DFT results

| Crystal | Symmetry | System | expt. | Functional | Remark | Result |
|---|---|---|---|---|---|---|
| tetragonal Au2NiIn | I4/mmm | - | - | rMS-RPBEl | doubtful: it includes the strain energy of another functional's geometry | energy of formation -0.1 eV per atom |
| YGaAl2N4 | Pmm2 | - | - | r2SCAN+D3(BJ)-ATM | - | lowest optical phonon at the zone centre (negative if imaginary) 131.4 cm⁻¹; mean electronic relative permittivity 5.393; long-wavelength refractive index (mean over directions) 2.322 |
| trigonal V4ZrS5Se5 | P3m1 | - | - | LDA | - | density of states within about 0.4 eV of the Fermi level 0.708 states/eV per atom; spin polarisation near the Fermi level 27.38 %; largest spin moment on one atom 0.957 μB |
| α-SnS | - | -2.4% biaxial strain in the (010) plane | unstrained SnS (Pnma): volume = 24.19 Å³/atom (diffraction) | PET-OMat-S (machine-learned potential) | - | volume 25 Å³ per atom |
| tetragonal SrLiSF | P4/nmm | - | - | BEEF-vdW | without LO-TO splitting | top optical phonon 465 cm⁻¹ |
| BeSe2 | C2/m | - | - | HSE03 | - | computed band gap 0.0 eV |
| orthorhombic CClF3 | Cmc2_1 | at 4 GPa | - | BLYP+D3(BJ) | without LO-TO splitting | top optical phonon 1083 cm⁻¹ |
| In3Au4Zn | P4/mmm | on the lattice of Mg3Au4Zn | - | r²SCAN | - | computed band gap 0.0 eV |
| Cs2NaAlBr3F3 | Fmm2 | - | - | PBEsol | - | energy of formation -2.4 eV per atom |
| trigonal CsRb2Cl3 | P-3m1 | - | - | PET-MAD-S 1.6 (machine-learned potential) | - | lowest optical phonon at the zone centre (negative if imaginary) 48.71 cm⁻¹ |
| rhombohedral In4AlAs5 | R3m | - | - | r2SCAN+rVV10+SOC | - | energy of formation -0.4 eV per atom |
| cubic CuO | F-43m | +2.4% uniaxial strain along [110] | unstrained CuO (C2/c): volume = 9.85 Å³/atom (diffraction) | MACE-MPA-0 (machine-learned potential) | - | volume 12 Å³ per atom |
| trigonal Sc3Y2GaN6 | P3m1 | on the lattice of Sc3In2GaN6 | - | r²SCAN | - | lowest optical phonon at the zone centre (negative if imaginary) 56.83 cm⁻¹; mean electronic relative permittivity 6.085; long-wavelength refractive index (mean over directions) 2.467; birefringence (extraordinary less ordinary index) -0.009 |
| monoclinic BiAlS3 | P2_1/m | - | - | r²SCAN | - | energy of formation -0.8 eV per atom |
| tetragonal CdZn3S4 | P-4m2 | - | - | LDA | - | energy of formation -0.9 eV per atom |
| orthorhombic SrCu2O3 | Cmmm | - | - | HSE06 | - | volume 13 Å³ per atom |